DFT results

Cs2Pt3S2Se2 [Fmm2], -1% biaxial strain in the (001) plane by DFT (PBE) => volume 30.2 Å³/atom
monoclinic Hf2ZrTi3N6 [Cm, no. 8] by DFT (PBEsol) => volume 10.5 Å³/atom
tetragonal PbZn2PBi [P4mm, no. 99] by DFT (PBEsol) => volume 25.0 Å³/atom
trigonal In2BN3 [P3m1, no. 156] by DFT (r2SCAN) => volume 12.4 Å³/atom
cubic lanthanum aluminate, +3% uniaxial strain along [110] by DFT (PBE) => volume 11.3 Å³/atom; vs lab value: unstrained LaAlO3 (Pm-3m): volume 11.11 Å³/atom (diffraction)
WMoN [R3m], at 3 GPa by DFT (PBEsol) => volume 11.8 Å³/atom
hexagonal IrCo3 [P-6m2, no. 187], -1% biaxial strain in the (0001) plane by PET-OMat-S (machine-learned potential) => volume 11.9 Å³/atom
CrB-type nickel monoboride, -1.5% uniaxial strain along [001] by DFT-LDA => volume 7.6 Å³/atom; vs lab value: unstrained NiB (Cmcm): volume 8.02 Å³/atom (diffraction)
hexagonal InNbC2 [P63mc, no. 186], -4.5% biaxial strain in the (0001) plane by DFT (PBEsol) => volume 14.4 Å³/atom
trigonal Ir3Co7 [P3m1, no. 156], +1% biaxial strain in the (0001) plane by DFT (PBEsol) => volume 12.0 Å³/atom
trigonal Ti2MoCu3 [P3m1, no. 156], at 15 GPa by DFT (PBEsol) => volume 12.6 Å³/atom
LiPtAgGa [F-43m] by DFT-LDA => volume 14.4 Å³/atom
rhombohedral ordered Cd0.2Mg0.8S [R3m, no. 160] by DFT (r2SCAN) => volume 23.1 Å³/atom
RuTe2 [Pa-3], +1% biaxial strain in the (001) plane by DFT (r2SCAN) => volume 22.6 Å³/atom; vs lab value: unstrained RuTe2 (Pa-3): volume 21.75 Å³/atom (diffraction)
monoclinic Ga3P2N [Cc, no. 9] by DFT (r2SCAN) => volume 16.8 Å³/atom
tetragonal RhCuAl2 [P4/mmm, no. 123], +1% biaxial strain in the (001) plane by DFT (PBE) => volume 13.6 Å³/atom